Within r2SCAN+D4, Heusler LiPd2Ge in Fm-3m is found to have a longitudinal wave velocity v_l of 4.56 km/s, a transverse sound velocity of 1.98 km/s and a Θ_D of 263 K. As measured, it has a Debye temperature of 244 K (from the heat capacity's T³ term, on a polycrystal).
Within BEEF-vdW, CsCl-type LuPd in Pm-3m, no. 221 is found to have a mean atomic volume of 20.9 Å³/atom. In the lab, LuPd (Pm-3m) shows a volume of 19.91 Å³/atom (diffraction).
Within r2SCAN+rVV10, B₁₂Ga₃IK₃S₁₂Sm in P6₃22, no. 182 is found to have a formation energy from the elements of -0.93 eV per atom.
strontium bismuth niobate in Cmc2₁, no. 36 was studied in PBE+D3 (remark: the highest polar mode's), where its TO phonon wavenumber at the Brillouin zone centre equals 861 cm⁻¹.